DFT results

When CdZn$_3$O$_4$ [Cm] is calculated with r²SCAN, the m$_h$* (harmonic average over directions) is 0.471 mₑ.

We ran HSE12s on hexagonal close-packed lanthanum and found that its volume is 40.1 Å³/atom. When La (Fm-3m) is measured, the volume is 37.30 Å³/atom (diffraction).

When rhombohedral BiHfMg2O6 [R3] (-2.4% (0001) biaxial strain) is calculated with PBEsol, the theoretical energy gap is 0.00 eV.

We ran PBEsol on SrCrF$_6$ [Fm-3m] and found that its volume is 18.7 Å³/atom. Experiment gives SrCrF6 (R-3m) a volume of 12.52 Å³/atom (diffraction).

When MgHfNbAg [P4mm] is calculated with PBEsol, the enthalpy of formation is 0.02 eV atom⁻¹.

When SnCdSSe [P2/m] is calculated with HSE03 (remark: doubtful), the k at 589 nm is 2.009.

We ran MVS on GaBiO [R-3m] and found that its electronic DOS in a window of about ±0.2 eV centered on the Fermi energy is 0.290 states/eV per atom.

We ran GW (G0W0 from r2SCAN) on HP1-silicon disulfide (under +3.6% shear between [010] and [100]) and found that its theoretical min. direct gap is 5.264 eV.